Simulation summary

* CrSb2 (Fdd2), -3% biaxial strain in the (010) plane: PET-OMat-S (machine-learned potential) mean atomic volume 22.5 Å^3/atom; vs lab value: unstrained CrSb2 (Pnnm): volume = 22.59 Å³/atom (diffraction)
* tetragonal Ba2TiTe4 (I4/mmm, #139): MACE-MPA-0 (machine-learned potential) mean atomic volume 36.6 Å^3/atom